| Crystal | Symmetry | System | Theory | Remark | Result | expt. |
|---|---|---|---|---|---|---|
| 4H-elemental silver | - | +1.2% uniaxial strain parallel to [11-20] | hybrid DFT (HSE06) | without LO-TO splitting | top zone-centre optical mode 151 cm⁻¹ | - |
| BaCaSe2 | No. 194 | - | HISS | - | volume per atom 31 Å^3/atom | - |
| vacancy-ordered double perovskite Cs2TeBr6 | Fm-3m | - | DFT (r2SCAN) | - | calculated smallest valence-to-conduction band gap at the same k-point 2.479 eV | - |
| MnInAl2 | I4/mmm | - | SevenNet-0 (machine-learned potential) | - | softest optical mode frequency at q = 0 (negative if unstable) 107.9 cm⁻¹ | - |
| CoAuIn3 | No. 156 | pressurized to 9 GPa | LDA (VWN) | - | density of states N(E) averaged over approximately EF ± 0.2 eV 0.322 states/eV per atom | - |
| Cd4Zn2Al | I4/mmm | on the lattice of Au4Zn2Al | DFT (PBEsol) | - | density of states N(E) averaged over approximately EF ± 0.2 eV 0.313 states/eV per atom | - |
| mercury(II) molybdate | No. 15 | (100) biaxial strain, ε = -2.4% | DFT (r2SCAN) | - | volume per atom 13 Å^3/atom | unstrained HgMoO4 (C2/c): volume = 13.58 Å³/atom (diffraction) |
| BSiAsN4 | No. 146 | - | PET-OMat-S (machine-learned potential) | without LO-TO splitting | top zone-centre optical mode 1251 cm⁻¹ | - |